Calculated properties

* O'3-NaNiO2 (space group C2/m, no. 12): GGA-PBEsol near-Fermi-level density of states (DOS, window half-width ≈ 0.2 eV) 0.237 states/eV per atom, Fermi-surface average of v_F 1.376 10⁵ m/s, largest local spin magnetic moment μ_spin 0.700 μB; vs experiment: ordered moment 1 μB (monoclinic Jahn-Teller distorted layered structure, powder, for Ni, neutron diffraction)
* In2BPSb2 (space group P3m1, no. 156), (11-20) surface, slab thickness = 8.4 Å: GGA-PBEsol (remark: doubtful: it includes the strain energy of another functional's geometry) surface energy 0.38 J/m²